{"formula": "orthorhombic MgLiN", "xc": "PBEsol", "remark": "without LO-TO splitting", "highest phonon wavenumber at q = 0 (without LO–TO splitting) [cm⁻¹]": 610}
{"formula": "L10 PdPt", "case": "-0.75% (001) biaxial strain", "xc": "PET-OMat-S (machine-learned potential)", "remark": "without LO-TO splitting", "highest phonon wavenumber at q = 0 (without LO–TO splitting) [cm⁻¹]": 200}
{"formula": "CsCl-type AgLi", "sg": "Pm-3m, No. 221", "xc": "MACE-MPA-0 (machine-learned potential)", "remark": "without LO-TO splitting", "highest phonon wavenumber at q = 0 (without LO–TO splitting) [cm⁻¹]": 298}
{"formula": "NbAlC2", "sg": "P3m1, No. 156", "xc": "PET-OMat-S (machine-learned potential)", "remark": "without LO-TO splitting", "highest phonon wavenumber at q = 0 (without LO–TO splitting) [cm⁻¹]": 653}
{"formula": "WS3", "sg": "P4/nmm, No. 129", "xc": "PBEsol", "remark": "without LO-TO splitting", "highest phonon wavenumber at q = 0 (without LO–TO splitting) [cm⁻¹]": 535}
{"formula": "TiZrCN", "sg": "P4/mmm", "case": "+3% uniaxial strain along [100]", "xc": "PBEsol", "remark": "without LO-TO splitting", "highest phonon wavenumber at q = 0 (without LO–TO splitting) [cm⁻¹]": 596}
{"formula": "Cd3Y", "sg": "Fm-3m, No. 225", "xc": "PBEsol", "remark": "without LO-TO splitting", "highest phonon wavenumber at q = 0 (without LO–TO splitting) [cm⁻¹]": 161}
{"formula": "ordered SnS0.5Se0.5", "sg": "Pmm2, No. 25", "xc": "PET-OMat-S (machine-learned potential)", "remark": "without LO-TO splitting", "highest phonon wavenumber at q = 0 (without LO–TO splitting) [cm⁻¹]": 137}
{"formula": "MnSrSO2", "sg": "P4/mmm, No. 123", "xc": "PET-OMat-S (machine-learned potential)", "remark": "not the ground state; without LO-TO splitting", "highest phonon wavenumber at q = 0 (without LO–TO splitting) [cm⁻¹]": 364}
{"formula": "ZnHgSeTe", "sg": "R3m", "xc": "PBE", "remark": "without LO-TO splitting", "highest phonon wavenumber at q = 0 (without LO–TO splitting) [cm⁻¹]": 163}
{"formula": "NiTiSi2", "sg": "P4/mmm, No. 123", "case": "-0.75% (010) biaxial strain", "xc": "PBEsol", "remark": "without LO-TO splitting", "highest phonon wavenumber at q = 0 (without LO–TO splitting) [cm⁻¹]": 416}
{"formula": "VTa3Se10", "sg": "Amm2, No. 38", "xc": "PET-MAD-S 1.6 (machine-learned potential)", "remark": "without LO-TO splitting", "highest phonon wavenumber at q = 0 (without LO–TO splitting) [cm⁻¹]": 345}
{"formula": "NiPdSi", "sg": "F-43m, No. 216", "xc": "PBE", "remark": "without LO-TO splitting", "highest phonon wavenumber at q = 0 (without LO–TO splitting) [cm⁻¹]": 278}
{"formula": "MnMgO3", "sg": "I4/mcm, No. 140", "xc": "PBEsol", "remark": "without LO-TO splitting", "highest phonon wavenumber at q = 0 (without LO–TO splitting) [cm⁻¹]": 872}
{"formula": "ordered Ge0.625Si0.375", "sg": "P3m1, No. 156", "case": "+1.2% [1-100] uniaxial strain", "xc": "Tersoff (force field)", "remark": "without LO-TO splitting", "highest phonon wavenumber at q = 0 (without LO–TO splitting) [cm⁻¹]": 496}
{"formula": "hexagonal LiO", "case": "+1.6% [11-20] uniaxial strain", "xc": "PBE", "remark": "without LO-TO splitting", "highest phonon wavenumber at q = 0 (without LO–TO splitting) [cm⁻¹]": 799, "experiment": "unstrained LiO (P63/mmc): highest zone-centre phonon = 788 cm⁻¹ (powder, Raman)"}
{"formula": "Mo2K3O7I", "sg": "P6_3/mmc, No. 194", "xc": "PBEsol", "remark": "without LO-TO splitting", "highest phonon wavenumber at q = 0 (without LO–TO splitting) [cm⁻¹]": 945}
{"formula": "Ga3PAs2", "sg": "Cm, No. 8", "case": "-2% [010] uniaxial strain", "xc": "PBE", "remark": "without LO-TO splitting", "highest phonon wavenumber at q = 0 (without LO–TO splitting) [cm⁻¹]": 347}
{"formula": "CuNa3Cl4", "sg": "P-43m, No. 215", "xc": "MACE-MPA-0 (machine-learned potential)", "remark": "without LO-TO splitting", "highest phonon wavenumber at q = 0 (without LO–TO splitting) [cm⁻¹]": 194}
{"formula": "MgZn5O6", "sg": "Cm", "xc": "rigid-ion Morse (force field)", "remark": "without LO-TO splitting", "highest phonon wavenumber at q = 0 (without LO–TO splitting) [cm⁻¹]": 678}
{"formula": "niccolite (NiAs)", "case": "-1% (0001) biaxial strain", "xc": "PBE", "remark": "without LO-TO splitting", "highest phonon wavenumber at q = 0 (without LO–TO splitting) [cm⁻¹]": 274}
{"formula": "WMoTe4", "sg": "P-6m2", "case": "at 6 GPa", "xc": "r2SCAN+rVV10", "remark": "without LO-TO splitting", "highest phonon wavenumber at q = 0 (without LO–TO splitting) [cm⁻¹]": 302}
{"formula": "ordered Sc0.5Al0.5N", "sg": "R-3m, No. 166", "case": "+2% equibiaxial strain in (11-20), other strain components zero", "xc": "vdW-DF-cx", "remark": "without LO-TO splitting", "highest phonon wavenumber at q = 0 (without LO–TO splitting) [cm⁻¹]": 648}
{"formula": "WMoAl10", "sg": "P312", "xc": "EAM (force field)", "remark": "without LO-TO splitting", "highest phonon wavenumber at q = 0 (without LO–TO splitting) [cm⁻¹]": 280}